Calculated properties

When MgB<sub>4</sub> (space group Pnma, #62) is calculated with r²SCAN+rVV10, the theoretical density is 2.54 g/cc, the ΔE vs. competing phases is -1 meV per atom and the cohesive energy (E<sub>coh</sub>) is 5.56 eV per atom. In the lab, it shows a density of 2.495 g/cm³ (pycnometry). When BaLa3SbTe3 (space group P63mc) is calculated with r²SCAN+rVV10, the average volume per atom is 36.3 Å3/atom. When the (001) surface plane of Pt<sub>2</sub>Ge (space group I4/mmm, #139) is calculated with r2SCAN meta-GGA, the surface energy γ is 1.20 J/m^2. We ran DFT-LDA on InGaO<sub>3</sub> II and found that its ionisation energy of a hydrogen-like donor is 23.5 meV, its orbit radius of a donor electron in the hydrogenic model is 25.7 angstrom and its static relative permittivity ε<sub>r</sub> screening a point charge is 11.9. We ran HSE06 hybrid DFT on Ba2MgH2S2 (space group I4/mmm) and found that its calculated energy band gap is 3.39 eV. When Hf<sub>3</sub>AlN (space group Cmcm, #63) is calculated with r2SCAN meta-GGA, the shear modulus G is 108 GPa and the Young's modulus is 264 GPa. Measurements on Hf3AlN (phase not stated) find a shear modulus of 100 GPa (ceramic) and a Young's modulus of 246 GPa (ceramic). We ran r²SCAN+rVV10 on the (01-1) surface of Zr6VBr11 (space group P-1) and found that its surface energy γ is 0.16 J/m^2. When KF (space group P6<sub>3</sub>/mmc, #194) is calculated with r²SCAN+rVV10, the calculated energy band gap is 6.87 eV. In the lab, KF (Fm-3m) shows a band gap of 10.8 eV. When NbNiB (space group Cmcm, #63) is calculated with r2SCAN meta-GGA, the shear modulus G is 149 GPa and the Young's modulus is 374 GPa. We ran RPBE on the (001) surface plane of ZrCo<sub>2</sub>GaAl<sub>4</sub> (space group I4/mmm, #139) (slab: large) and found that its E<sub>ad</sub> of N using RPBE is -1.24 eV. We ran r2SCAN meta-GGA on wulfenite (PbMoO4) (space group I41/a) and found that its average volume per atom is 15.0 Å3/atom. In the lab, it shows a volume of 14.88 Å³/atom (diffraction). When a dilute Cu solute in Ti8C3N4 (space group P4332) is calculated with r2SCAN meta-GGA, the solution energy of Cu is 3.22 eV, the enthalpy of solution of Cu at saturation is 3.25 eV, the change in crystal volume on incorporating a single copper impurity is 8.7 Å^3 and the heat of solution at saturation minus that from the element is 0.02 eV. When CsLiZn12Al2 (space group P-3m1) is calculated with r²SCAN+rVV10 (remark: with most of the surface rearranged), the Wulff shape elongation is 1.03, the Wulff shape flatness is 1, the Wulff area ratio A<sub>hkl</sub>/A<sub>total</sub> for the dominant form is 41 %, the average surface energy γ<sub>avg</sub> of the Wulff particle is 0.76 J/m^2, the formation energy ΔE<sub>f</sub> for a 5 nm crystallite is 0.077 eV per atom and the ECS sphericity is 0.94. When HfVS<sub>3</sub> (space group C2/m, #12) is calculated with r2SCAN meta-GGA, the average volume per atom is 19.5 Å3/atom. We ran r²SCAN+rVV10 on K<sub>13</sub>Ga<sub>19</sub>S<sub>32</sub> (space group P1, #1) and found that its heat of formation is -1.12 eV per atom. We ran r2SCAN meta-GGA on Zr<sub>4</sub>Ti<sub>7</sub>SbO<sub>24</sub> (space group P1, #1) and found that its theoretical density is 5.15 g/cc, its ΔE vs. competing phases is 27 meV per atom and its cohesive energy (E<sub>coh</sub>) is 6.79 eV per atom. When Ca<sub>36</sub>N<sub>11</sub>HTe<sub>18</sub> (space group C2, #5) is calculated with r2SCAN meta-GGA, the calculated energy band gap is 0.62 eV. When Zn<sub>8</sub>Ga<sub>4</sub>TaSb<sub>3</sub>N<sub>16</sub> (space group P-4, #81) is calculated with r2SCAN meta-GGA, the average volume per atom is 12.4 Å3/atom. We ran r2SCAN meta-GGA on the point defect V<sub>O</sub><sup>0</sup> in cubic perovskite SrCrO<sub>3</sub> and found that its vacancy-induced Δμ<sub>tot</sub> is 1.01 Bohr magnetons. When Zr<sub>4</sub>MoC<sub>5</sub> (space group I4/m, #87) is calculated with r2SCAN meta-GGA, the theoretical density is 6.97 g/cc, the ΔE vs. competing phases is 66 meV per atom, the cohesive energy (E<sub>coh</sub>) is 7.42 eV per atom and the DOS at E<sub>F</sub> is 0.34 per eV per atom. When scheelite-type NaBiMo<sub>2</sub>O<sub>8</sub> (space group I-4, #82) is calculated with G0W0 from r²SCAN (with r²SCAN's spin-orbit coupling added), the calculated direct bandgap E<sub>g</sub>,dir (G0W0 with SOC) is 4.32 eV and the calculated difference between the direct and fundamental band gaps (G0W0+SOC) is 0.51 eV. We ran r²SCAN+rVV10 on Y<sub>3</sub>InS (space group Pnma, #62) (remark: the magnetic order is undecided) and found that its maximum magnetic moment on an individual atom is 0.10 Bohr magnetons, its saturation magnetic polarisation J<sub>s</sub> is 0.09 T and its Fermi-level spin polarization magnitude is 20 %. We ran HSEsol on Ag<sub>12</sub>PbMg<sub>5</sub>Ge<sub>6</sub>Se<sub>24</sub> (space group C2, #5) and found that its calculated energy band gap is 1.20 eV. We ran r2SCAN meta-GGA on Hf<sub>2</sub>TaSb<sub>2</sub> (space group I4/mmm, #139) and found that its average volume per atom is 21.9 Å3/atom.